Computed values

HSE03 run on rhombohedral Ba3PtAu2As3 (space group R32, No. 155) finished: density of electronic states g(E) within roughly 0.2 eV on either side of the Fermi level = 0.166 states/eV per atom
r2SCAN run on orthorhombic ordered W0.25Mo0.75 (space group Immm, No. 71) finished: average volume per atom = 15.7 Å3/atom
PET-MAD-S 1.6 (machine-learned potential) run on Na4BaAs2 (space group R-3m) finished: single-crystal elastic constant C44 = 16.75 GPa, polycrystalline Poisson's ratio ν (Hill average) = 0.214, longitudinal wave velocity of the polycrystalline aggregate = 3.998 km/s, polycrystalline shear wave velocity = 2.412 km/s, Debye temperature ΘD from the average sound velocity = 264.7 K
HSE06 run on rhombohedral LaFeCo2 (space group R-3m, No. 166) finished: density of electronic states g(E) within roughly 0.2 eV on either side of the Fermi level = 0.522 states/eV per atom, spin polarisation in the vicinity of the Fermi level = -18.59 %, maximum atom-resolved spin moment = 3.151 μB
DD-r2SCANH run on InMoO4F (space group C2/m), -1.5% uniaxial strain along [001] finished: theoretical Eg (direct) = 7.486 eV
HSE06 run on Zr2ZnSi (space group P4/mmm) finished: theoretical energy band gap = 0.00 eV
HSE06 run on rhombohedral Ba4MgSe5 (space group R-3m, No. 166) finished: average volume per atom = 32.9 Å3/atom
SevenNet-0 (machine-learned potential) run on monoclinic SrCO3 (space group C2/m, No. 12) finished: average volume per atom = 14.0 Å3/atom; vs experiment: SrCO3 (Pnma): volume 12.84 Å³/atom (diffraction)